Computed values

Au2In5Sb7 (#160)
functional: PBEsol
density: 6.634 g/cm³
mean distance to the nearest neighbour: 2.755 Å
lattice constant a: 4.550 Å
lattice constant c: 76.25 Å
mean distance from the Au site to its 4 nearest neighbours: 2.676 Å

AuBr (F-43m)
functional: PBEsol
density: 8.108 g/cm³
mean distance to the nearest neighbour: 2.641 Å
lattice constant a: 6.098 Å
mean distance from the Au site to its 4 nearest neighbours: 2.641 Å
measured: AuBr (phase not stated): density 7.9 g/cm³

NaTaO3 (sodium metatantalate) (#38)
functional: PBE
density: 6.624 g/cm³
lattice constant a: 3.975 Å
lattice constant b: 5.631 Å
lattice constant c: 5.643 Å
mean distance from the Na site to its 12 nearest neighbours: 2.819 Å
measured: NaTaO3 (perovskite type, Pnma): density 7.119 g/cm³ (X-ray cell volume)

Zn4InAlO7 (P63/mmc)
functional: PBE
density: 5.482 g/cm³
mean distance to the nearest neighbour: 1.981 Å
lattice constant a: 3.292 Å
lattice constant c: 33.26 Å
mean distance from the Al site to its 5 nearest neighbours: 1.900 Å
measured: a = 3.277, c = 32.72 Å ((1,4)-type)

ordered SnS0.5Se0.5 (#11)
functional: PBEsol
density: 5.878 g/cm³
mean distance to the nearest neighbour: 2.672 Å

S4Sc2Zn (#227)
functional: PBEsol
density: 3.346 g/cm³
mean distance to the nearest neighbour: 2.396 Å
lattice constant a: 10.40 Å
mean distance from the Sc site to its 6 nearest neighbours: 2.555 Å
measured: a = 10.481 Å (cubic spinel, powder X-ray diffraction)

Co8NiRu (#156)
functional: PBEsol
density: 9.764 g/cm³
mean distance to the nearest neighbour: 2.432 Å
lattice constant a: 2.500 Å
lattice constant c: 19.84 Å
mean distance from the Ru site to its 12 nearest neighbours: 2.517 Å

TaNbS5 (P21/m)
functional: r2SCAN
density: 3.557 g/cm³
mean distance to the nearest neighbour: 2.257 Å
lattice constant a: 6.104 Å
lattice constant b: 4.578 Å
lattice constant c: 14.51 Å
β of the conventional cell: 90.10 °